Calculated properties

compound  space group  system  theory  result  experiment
zirconium vanadium oxide (Zr15VO32)  P1  -  HSE06  ε_∞ 4.58; refractive index n 2.14; double refraction 0.067; normal-incidence reflectance below the band gap 0.132; clamped-ion polarisability 73.2 Å³ per formula unit  -
NaBe4SbO7  P63mc  holes  r²SCAN+SOC  900 K Seebeck coefficient when doped to 1e+18 carriers per cubic centimeter 854 uV/K; 900 K Seebeck coefficient when doped to 1e+19 carriers per cubic centimeter 656 uV/K; 900 K Seebeck coefficient when doped to 1e+20 carriers per cubic centimeter 457 uV/K; 900 K Seebeck coefficient when doped to 1e+21 carriers per cubic centimeter 259 uV/K  -
Pd2Ni2TiHf2As4  Pm  for T = 300 K  r²SCAN  frequency at which the normalised accumulated lattice thermal conductivity reaches 50% 45 cm^-1; frequency at which the normalised accumulated lattice thermal conductivity reaches 90% 87 cm^-1  -
C15 Pt2Yb  -  -  r²SCAN  N(E_F) with SOC 1.97 per eV per atom  -
Ca6Te5  C2/m  at 600 K  r²SCAN+rVV10  median mean free path of heat-carrying phonons 24 nm; median speed of heat-carrying phonons 2.0 km s⁻¹; median lifetime of the phonons responsible for heat conduction 10 ps  -
calcium magnesium sulfide (CaMgS2)  R-3m  -  HSE06  ε_∞ 4.74; refractive index n 2.18; double refraction 0.006; normal-incidence reflectance below the band gap 0.137; clamped-ion polarisability 10.7 Å³ per formula unit  -
high-pressure clinoenstatite (magnesium metasilicate)  -  -  r²SCAN  Raman shift of the strongest line 677 cm^-1; area percentage of the strongest Raman peak 24; Raman efficiency of the strongest peak 17 ×10⁻⁹ per cm per sr; total Raman scattering efficiency 71 ×10⁻⁹ per cm per sr; directionally averaged high-frequency permittivity 2.78  MgSiO3 (Pbca): electronic permittivity = 2.69 (along b, 60 K, polarised infrared reflectance)
kutnohorite CaMnC2O6  -  -  r²SCAN+U  Δa/a_0 in percent at a ΔV/V_0 of 1% 0.19; percent c-axis strain at 1% volumetric strain 0.63  -